Benchmark for EuIr2B2 (Fddd)

Volume. Calculations give 15.18 Å³/atom with GGA-PBE, 15.4 Å³/atom with PBE+U and 15.02 Å³/atom with r²SCAN. Measurements give 14.99 Å³/atom (diffraction).